Calculated properties

CuAu-ordered CuInS2 (P-4m2), +3% biaxial strain in the (100) plane, other dimensions held
functional: BEEF-vdW
remark: without LO-TO splitting
highest optical phonon frequency at Γ: 257 cm-1
expt.: unstrained CuInS2 (I-42d): highest zone-centre phonon 328 cm⁻¹ (infrared spectroscopy)

As1 Ba3 Bi1 O1 Sr1 (Imm2, no. 44)
functional: HISS
m_h* (harmonic average over directions): 0.296 m0
Voigt–Reuss–Hill shear modulus: 23.34 GPa
Hill-averaged Young's modulus: 58.29 GPa
frequency of the highest optical mode at Γ in the computed cell: 285.1 cm-1
mixing enthalpy with respect to I4mm Sr₄AsBiO and I4mm Ba₄AsBiO: -11.87 meV atom⁻¹
Hill-averaged Poisson ratio: 0.248

SrPbS2O8 (P-3m1)
functional: DFT-r2SCAN
softest optical mode frequency at q = 0 (negative if unstable): -71.18 cm-1

Mg5 Ni1 O6 (C2/m, no. 12)
functional: DFT-PBEsol
softest optical mode frequency at q = 0 (negative if unstable): 227.2 cm-1

Ag3 Ga1 (Pm3̄m, no. 221), under biaxial strain of +0.8% in the (111) plane
functional: DFT-HSE06
softest optical mode frequency at q = 0 (negative if unstable): 81.15 cm-1

Al1 Mg2 Y3 (P4/mmm, no. 123), constrained to the Y₃Ag₂Al lattice
functional: DFT-r2SCAN
ρλ along the c-axis: 19.36 10⁻¹⁶ Ω m²

H6 Na1 Os1 Y1 (F4̄3m, no. 216), pressurized to 12 GPa
functional: MACE-MPA-0 (machine-learned potential)
atomic volume: 8.7 Å³/atom

La1 Pt2 Sc1 Zn1 (I4̄m2, no. 119), constrained to the SrScPt₂Zn lattice
functional: r2SCAN+SOC
electronic density of states near the Fermi level (within about 0.2 eV): 0.689 states/eV per atom